First-principles data

compound & symmetry & case & observed & theory & remark & result \\
\hline
polycrystalline Al containing 0.3% Ca (grain size 200 nm, Σ5(310) boundaries) & - & - & - & DFT (PBE) & - & segregation energy -1.51 eV \\
strontium hexafluorophosphate (Sr(PF$_{6}$)$_{2}$) & P$\bar{4}$m2 & - & - & r2SCAN+rVV10 & - & net moment 0.0 μB/atom \\
thallium ejected from its lattice site in InP under an applied strain of −1.72% & - & - & - & PBEsol Born-Oppenheimer dynamics & - & displacement threshold 8.40 eV \\
TiN on 1.8 nm HfO2 and 0.7 nm SiO2, oxygen plane with 3 vacant, contact plane with 4 vacant, second plane with 1 C & - & - & - & our DFT code (r2SCAN) & - & threshold voltage -0.326 V; log10 of the gate leakage -1.26 A/cm²; effective work function 3.88 eV \\
U3Si & Pm-3m & (111) surface & - & DFT (PBE) & - & surface energy 1.7 J/m2 \\
HfRh & Pm-3m & - & formation enthalpy -191.6 kJ/mol (experimental value quoted from Topor and Kleppa) & r2SCAN+rVV10 & - & energy of formation -0.9 eV/atom \\
(11$\bar{2}$1) BiBr$_{6}$Ta surface & P$\bar{6}$m2 & - & - & optB86b-vdW & - & ionization energy 4.6 eV \\
4H-SiC, doped with 10^20.5 cm⁻³ Al and 10^17.2 cm⁻³ Sn, grown at 1950 °C with anion share 1 and 10^−1 bar of hydrogen & - & - & - & VASP (PBEsol with hybrid band edges) & hydrogen from H2 or its compound with the anion, whichever gives it the lower chemical potential; in holes, at the solubility limit & log10 of the doping limit per cm³ 17.60 \\
Si: the Si(001) surface with 3 Ge and 1 Si added, structure 3352ac & - & - & - & our DFT code (PBEsol) & - & energy from the start -1.41 eV \\
WS2 with 5% WSe2, doped with 10^20.65 cm⁻³ Nb, grown at 1100 °C with anion share 0.8 & - & - & - & VASP (PBEsol with hybrid band edges) & - & log10 of the holes per cm³ 20.65; acceptor level 0.184 eV; log10 of the solubility per cm³ 20.52; supersaturation 0.0902 eV \\
ThAl2 & P6/mmm & - & density 6.822 g/cm³ (X-ray density) & r2SCAN meta-GGA & - & density 6.75 g/cm³; cohesive energy 4.88 eV/atom; states at Fermi level 0.15 per eV per atom \\
BiCaCsF$_{6}$ & P2$_{1}$/m & - & - & DFT (PBE) & - & density 5.14 g/cm³; energy above competing phases 44 meV/atom; cohesive energy 4.32 eV/atom \\
SrN2 & I4/mmm & - & - & r2SCAN meta-GGA & - & energy of formation -0.7 eV/atom \\
Ag$_{3}$NbS$_{4}$ & I$\bar{4}$2m & - & - & r2SCAN meta-GGA & - & density 4.82 g/cm³; energy above competing phases 18 meV/atom; cohesive energy 3.90 eV/atom \\
(001) Ba$_{2}$GaIr surface & Pmmn & - & - & r2SCAN meta-GGA & - & work function 1.9 eV \\
B$_{2}$Ir$_{3}$Zr & P6/mmm & - & - & r2SCAN meta-GGA & - & energy of formation -0.6 eV/atom \\
Au$_{2}$Ge$_{2}$Sr & I4/mmm & - & - & DFT (PBE) & - & net moment 0.0 μB/atom \\
Hf on nitride planes Al·Ga·Al·Al·Ga·Al·Al·Ga·Al·Al on GaN at −1% strain & - & - & - & DFT (PBEsol) & planes in order from the GaN & sheet density 10.6 10¹²/cm²; mean barrier height 1.01 eV; least buckling of a nitride plane 0.58 Å; depth of the electron gas 12.8 Å; subband splitting 0.305 eV \\
F$_{6}$SnTi & P$\bar{1}$ & - & - & r2SCAN+rVV10 & - & volume 14 Å³/atom \\
Au$_{2}$PdSc & P4/mmm & - & - & DFT (PBEsol) & - & volume 17 Å³/atom \\
sodium cerate (Na$_{2}$CeO$_{3}$) & C2/m & - & - & r2SCAN meta-GGA & - & density 4.55 g/cm³; energy above competing phases -75 meV/atom; cohesive energy 5.11 eV/atom \\
beryllium-doped BP containing 40 mol% BAs, with a dopant concentration of 10^18.5 cm⁻³, after growth in 10^−3 bar of hydrogen at 900 °C and anion share 0 followed by annealing at 575 °C & - & - & - & VASP (PBEsol with hybrid band edges) & - & log10 of the holes per cm³ 18.27; supersaturation -0.102 eV \\
F$_{4}$ScTl & C2/c & - & - & r2SCAN+rVV10 & - & density 5.71 g/cm³; energy above competing phases 3 meV/atom; cohesive energy 5.21 eV/atom \\
O$_{5}$PbSi$_{2}$ & Pmn2$_{1}$ & - & - & r2SCAN meta-GGA & - & volume 15 Å³/atom \\